Ga1 In1 O6 Sc2(10-10) slab (P-3m1), film thickness 5.8 Å | rSCAN | ionization potential (IP) 6.21 eV
Nb1 W3 (Fm-3m) | PBE | mean density of states in a window of roughly ±0.4 eV centred on EF 0.415 states/eV per atom | G_Hill 118.9 GPa | isotropic Young's modulus in the Voigt–Reuss–Hill (VRH) scheme 311.1 GPa | Γ-point frequency of the computational cell's topmost phonon branch 239.8 cm^-1 | Drude plasma energy ħω_p averaged over directions 7.170 eV | direction-averaged ρλ 8.641 10⁻¹⁶ Ω m²
Hf2 S3 Se1 (P3m1), substitutional Sc on the Hf site (Sc_Hf) (next to 6 S), 1-in-8 doping, with -1.5% equibiaxial strain parallel to (0001) | PBE+D3(BJ) | theoretical largest Eg near the Fermi energy 0.361 eV | theoretical ε(lowest unoccupied) − ε(highest occupied) 0.000 eV
Ga2TeSe (R3m), sheet, 3 layers | r2SCAN | theoretical direct gap Eg,dir 0.990 eV [expt.: GaTe0.5Se0.5 (alloy, monoclinic, C2/m): band gap = 1.8 eV (nanostructure, photoluminescence)]
Al5 As2 In1 P4 (P1) | PBE | direction-averaged hole mass mh (harmonic mean) 0.293 m_0
Mg3 Mn1 O4 (C2/m), neutral antisite Mg on the Mn sublattice (Mg_Mn), cell size N_atoms = 32 | PBEsol0 | theoretical largest Eg near the Fermi energy 4.508 eV | theoretical ε(lowest unoccupied) − ε(highest occupied) 4.508 eV | total spin magnetic moment of the cell 5 μ_B | highest spin moment of any atom 4.199 μ_B
S1 Se1 Sn1 (P2_1/m), ultrathin sheet, layer number N = 1 | PBE+D3 | enthalpy of formation -0.29 eV atom⁻¹
Cl3 Ni1 Rb1 (P6_3/mmc) | optB88-vdW (remark: not the ground state) | highest spin moment of any atom 1.431 μ_B [expt.: ordered moment = 1.6 μB (for Ni, extrapolated to 0 K)]
B2 C1 Lu1 Ni2(100) slab (I4/mmm), film thickness 6.9 Å | PBEsol | work function φ 4.37 eV
Al2 In2 Sr1(100) slab (Imm2), film thickness 7.1 Å | PBE | work function φ 3.88 eV
Al2 As1 P1 (Cm) | PBE0@PBE | theoretical direct gap Eg,dir 3.129 eV
Cu3 Sn1(100) slab (Pmmn), film thickness 8.7 Å | revPBE | theoretical Eg 0.00 eV [expt.: bulk Cu3 Sn1 (Cmcm): band gap = 0 eV (metallic, no gap)]
zinc-blende GaP (F-43m), (110) surface, 11.7 Å film | PBEsol+D3(BJ) | ionization potential (IP) 5.32 eV [expt.: ionisation energy = 6.01 eV ((110) face)]
Ga2 P1 Sb1 (P3m1) | LDA | mean density of states in a window of roughly ±0.4 eV centred on EF 0.083 states/eV per atom
Lu4 O1 S5 (C2) | HSE06+D3(BJ) | theoretical Eg 3.39 eV
wurtzite BP(10-10) slab, film thickness 8.3 Å | PBEsol | surface energy 1.67 J/m²